Simulation summary

We ran BEEF-vdW on intermetallic Zr$_3$Co [Pnma, no. 62] and found that its volume per atom is 20 Å³ per atom. As measured, Zr3Co (Cmcm) has a volume of 19.83 Å³/atom (diffraction).
We ran r²SCAN+U on the H interstitial in magnesium iron oxide Mg$_5$FeO$_6$ [C2/m, no. 12] and found that its E$_{bind}$ (single H interstitial) is -2.85 eV, its relaxation volume Ω$_{rel}$ of an interstitial hydrogen atom is 5.7 Å³ and its change in total magnetization of the cell upon insertion of one H atom is 1 μ_B.